Rb2PtCr2Te4 (Fmmm) | r²SCAN+rVV10 | bulk elastic modulus: 20 GPa
CrNb11N6 (Cm) | r²SCAN | bulk elastic modulus: 256 GPa
BaScAlTe4 (I-4) | r²SCAN+rVV10 | bulk elastic modulus: 23 GPa
Th2OsH3O2 (Immm) | r²SCAN+rVV10 | bulk elastic modulus: 159 GPa
Fe3NS2 (P1) | r²SCAN | bulk elastic modulus: 84 GPa
LiAg2F6 (Pc) | r²SCAN | bulk elastic modulus: 58 GPa
Mn4IrAl (Amm2) | r²SCAN | bulk elastic modulus: 119 GPa
CoFe3In3O10 (R3m) | r²SCAN+U | bulk elastic modulus: 181 GPa
LiGa4GeSb3 (P-43m) | r²SCAN+D4 | bulk elastic modulus: 56 GPa
Fe8Be8AlSi7 (I4mm) | r²SCAN | bulk elastic modulus: 210 GPa
LiSr3RuO6 (R-3c) | r²SCAN | bulk elastic modulus: 106 GPa
Pt2InSb (P-6m2) | r²SCAN+rVV10 | bulk elastic modulus: 148 GPa
In2SnSe (R3m) | r²SCAN+rVV10 | bulk elastic modulus: 41 GPa
Sc2Fe3Ru (P6_3/mmc) | GGA-PBEsol | bulk elastic modulus: 169 GPa
rocksalt strontium monotelluride (Fm-3m) | r²SCAN+rVV10 | bulk elastic modulus: 37 GPa; vs measured: bulk modulus = 40 GPa (powder, high-pressure X-ray diffraction)
lanthanum trifluoride (P6_3/m) | r²SCAN | bulk elastic modulus: 54 GPa; vs measured: LaF3 (tysonite, P-3c1): bulk modulus = 104.9 GPa